Computed values

MnBe₂ [Fd3̄m] was studied in DFT-PBE, where its largest site-resolved magnetic moment equals 1.35 μ_B, its saturation magnetisation μ_0M_s equals 0.00 T, its spin polarization ratio at the Fermi energy (absolute value) equals 0.0 % and its magnetic energy difference ΔE = E_other − EFM (lowest-energy other order) equals -1 meV per magnetic atom.
NiTiO3 [R3c] was studied in r²SCAN+U, where its largest site-resolved magnetic moment equals 1.67 μ_B, its saturation magnetisation μ_0M_s equals 0.00 T and its magnetic energy difference ΔE = E_other − EFM (lowest-energy other order) equals -7 meV per magnetic atom. When NiTiO3 (trigonal, R-3) is measured, the ordered moment is 2.2 μB (for Ni, 4.2 K). When NiTiO3 (R-3) is measured, the saturation moment per atom is 0.446 μB (in a saturating field, 1.5 K, pulsed-field magnetisation).
Within DFT-r2SCAN, CsNb₃S₆ [P6̄2m] is found to have a largest site-resolved magnetic moment of 0.13 μ_B, a saturation magnetisation μ_0M_s of 0.03 T and a spin polarization ratio at the Fermi energy (absolute value) of 33 %.
Co₃O₅ [P1̄] was studied in r²SCAN+rVV10, where its largest site-resolved magnetic moment equals 0.26 μ_B, its saturation magnetisation μ_0M_s equals 0.00 T and its magnetic energy difference ΔE = E_other − EFM (lowest-energy other order) equals -9 meV per magnetic atom.
Gd₃HgB [Pm3̄m] was studied in DFT-r2SCAN, where its largest site-resolved magnetic moment equals 7.06 μ_B, its saturation magnetisation μ_0M_s equals 2.07 T, its spin polarization ratio at the Fermi energy (absolute value) equals 63 % and its magnetic energy difference ΔE = E_other − EFM (lowest-energy other order) equals 34 meV per magnetic atom.
Within DFT-r2SCAN, MnSn₃Se₄ [R3] is found to have a largest site-resolved magnetic moment of 4.25 μ_B, a saturation magnetisation μ_0M_s of 0.00 T and a magnetic energy difference ΔE = E_other − EFM (lowest-energy other order) of -22 meV per magnetic atom.
CaAgCuF₆ [R3̄] was studied in DFT-r2SCAN, where its largest site-resolved magnetic moment equals 1.04 μ_B, its saturation magnetisation μ_0M_s equals 0.00 T and its magnetic energy difference ΔE = E_other − EFM (lowest-energy other order) equals -12.4 meV per magnetic atom.
Within DFT-r2SCAN, Tb₈CoGa₃ [P6₃mc] (remark: 4f moments left out; the magnetic order is undecided) is found to have a largest site-resolved magnetic moment of 0.66 μ_B, a saturation magnetisation μ_0M_s of 0.00 T and a magnetic energy difference ΔE = E_other − EFM (lowest-energy other order) of -3 meV per magnetic atom.